Q: What does OFR2 give for CaF2 in Fm-3m?
A: The formation energy is -3.9 eV per atom.
When it is measured, the formation enthalpy is -1219.6 kJ/mol.

Task: estimate the rVV10 result for Zn2In2S5 in R3m.
Answer: formation energy -0.6 eV per atom

Q: What does r2SCAN+rVV10 give for K2SO4 in Pnma?
A: The formation energy is -2.1 eV per atom.
In experiments on it, the formation enthalpy is -1438 kJ/mol (orthorhombic).

Q: What does DFT-r2SCAN give for ε-FeSi?
A: The formation energy is -0.3 eV per atom.
When it is measured, the formation enthalpy is -78.5 kJ/mol (at 298 K, by metal solution calorimetry).

Q: What does PBE+D3 give for Heusler Ni2VSn?
A: The formation energy is -0.1 eV per atom.

Task: estimate the DFT-PBEsol result for RhGe in Pnma.
Answer: formation energy -0.6 eV per atom
Experimentally, RhGe (Pnma) has a formation enthalpy of -110 kJ/mol (by direct synthesis calorimetry).

Task: estimate the optB86b-vdW result for KCu3S2 in C2/m.
Answer: formation energy -0.5 eV per atom

Task: estimate the vdW-DF3-opt2 result for cochromite (CoCr2O4).
Answer: formation energy -1.8 eV per atom
In experiments on it, the formation enthalpy is -1430 kJ/mol (298 K, thermochemical tables).